Calculated properties

SiGe (space group Pmma) / WC / calculated electronic band gap: 0.28 eV; vs experiment: Si0.5Ge0.5 (alloy, amorphous): optical gap 1.45 eV (film, hydrogenated a-Si,Ge:H, about 50 at.% Ge, glow discharge, Tauc plot)
gold copper indium telluride AuCuIn$_2$Te$_4$ (space group No. 121) / WC / bulk modulus B$_0$: 51 GPa
Ag2SiTeO6 (space group R3) / hybrid DFT (HSE06) / calculated electronic band gap: 2.47 eV
intermetallic SrNiAuZn$_2$ (space group No. 63) / DFT-PBEsol / aggregate shear-wave velocity V$_S$: 1.599 km/s / θ$_D$^el: 201.8 K
K$_5$ClI$_4$ (space group No. 71) / hybrid DFT (HSE06) / calculated electronic band gap: 4.90 eV
NaYRuH6 (space group F-43m), -2.4% biaxial strain in the (111) plane, other dimensions held / B3LYP / calculated lowest direct band-gap energy E$_{dir}$: 4.478 eV
perovskite Ti$_3$AlC, +2.25% uniaxial strain along [110] / SCAN / volume: 14.6 Å³ per atom
titanium niobium molybdenum oxide TiNbMo$_2$O$_6$ (space group No. 146) / WC / net magnetization: 0.17 Bohr magnetons per atom
Au₂AgPdIn₂ (space group C2) / DFT (LDA) / volume: 17.2 Å³ per atom
Cd2Mg5O7 (space group R3m) / DFT (r2SCAN) / formation enthalpy: -2.32 eV atom⁻¹
strontium iridium germanide Sr$_2$Ir$_3$Ge (space group No. 166) / DFT-PBEsol / ρ$_{0λ}$ within the basal plane: 16.04 10⁻¹⁶ Ω m² / out-of-plane (c-axis) ρλ product: 16.70 10⁻¹⁶ Ω m² / Poisson's ratio from the Hill-averaged bulk and shear moduli: 0.338 / polycrystalline longitudinal sound velocity: 4.098 km/s / aggregate shear-wave velocity V$_S$: 2.026 km/s / θ$_D$^el: 255.4 K
CdBe$_2$S$_2$Se (space group No. 44) / DFT (r2SCAN) / volume: 18.3 Å³ per atom
intermetallic SrCaPt$_3$Zn (space group No. 160), -0.75% uniaxial strain along [1-100] / hybrid DFT (HSE06) / volume: 19.2 Å³ per atom
wurtzite ZnSe (space group No. 186), +1.8% shear strain between [11-20] and [1-100] / SevenNet-0 (machine-learned potential) / strain energy: 0.510 meV atom⁻¹ / shear stress τ: 0.383 GPa
intermetallic SrCdAl$_4$ (space group No. 65) / PBEsol+D3(BJ) / calculated electronic band gap: 0.00 eV
WSSe (space group No. 12) / rVV10 / volume: 19.9 Å³ per atom
yttrium titanium germanide YTi$_2$Ge$_2$ (space group No. 139) / PET-OMat-S (machine-learned potential) / arithmetic mean of the Voigt and Reuss shear moduli: 48.14 GPa / VRH-averaged elastic modulus E: 123.6 GPa / elastic modulus C$_{11}$: 131.3 GPa / elastic modulus C$_{12}$: 66.16 GPa / elastic modulus C$_{13}$: 72.13 GPa / elastic modulus C$_{33}$: 190.2 GPa
Zr2Co2NiPd (space group C2/m) / hybrid DFT (HSE06) / volume: 14.4 Å³ per atom
HfSeH$_2$ (space group No. 166), -1% biaxial strain in the (0001) plane / HSE06+D3 / a-axis lattice constant: 3.421 angstrom / unit-cell parameter c: 29.40 angstrom / density ρ: 8.675 g/cc / ⟨d$_{NN}$⟩: 2.169 angstrom / minimum first-shell distance around Se: 2.626 angstrom / distance from selenium to the furthest atom in its first coordination sphere: 2.826 angstrom
Ac$_2$Lu$_2$Te$_5$S (space group No. 8) / hybrid DFT (HSE06) / calculated electronic band gap: 0.72 eV
intermetallic ZrZnCoAl (space group No. 216) / DFT (r2SCAN) (remark: doubtful: the gap is so narrow that the bands may be crossed or inverted) / calculated electronic band gap: 0.09 eV
InGa3Sb3As (space group P3m1) / DFT (r2SCAN) / volume: 28.9 Å³ per atom
intermetallic TiTaAl$_2$ (space group No. 65) / hybrid DFT (HSE06) / calculated electronic band gap: 0.00 eV
Be$_4$Si$_3$CN$_8$ (space group No. 5), -3.6% uniaxial strain along [001] / DFT (r2SCAN) / strain energy: 17.95 meV atom⁻¹ / uniaxial normal stress (compression negative): -20.28 GPa
intermetallic Au$_2$AgCuIn$_2$ (space group No. 5) / AM05 / DOS near E$_F$ (about ±0.2 eV): 0.248 states/eV per atom
Zn2PAt (space group I-42d) / hybrid DFT (HSE06) / calculated electronic band gap: 2.15 eV
intermetallic Au$_4$Al$_3$ (space group No. 139) / EAM (force field) (remark: doubtful: it relaxed to a cell whose proportions differ from the given one's by over 8%) / volume: 17.5 Å³ per atom
KAg$_2$AsCl$_6$ (space group No. 148) / DFT (r2SCAN) / calculated electronic band gap: 3.31 eV
intermetallic La$_2$Au (space group No. 166) / DFT-PBEsol / DOS near E$_F$ (about ±0.2 eV): 1.452 states/eV per atom / mean carrier speed at the Fermi energy: 2.929 10⁵ m/s / elastic modulus C$_{11}$: 32.08 GPa / elastic modulus C$_{12}$: 25.51 GPa / elastic modulus C$_{13}$: 28.43 GPa / elastic modulus C$_{33}$: 45.10 GPa
calcium niobium oxide CaNb$_2$O$_6$ (space group No. 12) / DFT-PBEsol / bulk modulus B$_0$: 100 GPa
calcium copper oxide CaCuO$_2$ (space group No. 123), +2% biaxial strain in the (100) plane / PET-OMAD-S (machine-learned potential) (remark: without LO-TO splitting) / ω$_{max}$(Γ): 623 cm⁻¹; vs experiment: CaCuO2 (infinite-layer, P4/mmm): highest zone-centre phonon 573 cm⁻¹ (film, 300 K, infrared reflectivity)
cubic PbTiO$_3$ (space group No. 221) / DFT-PBEsol / lowest zone-center optical phonon frequency (negative if imaginary): -152.4 cm⁻¹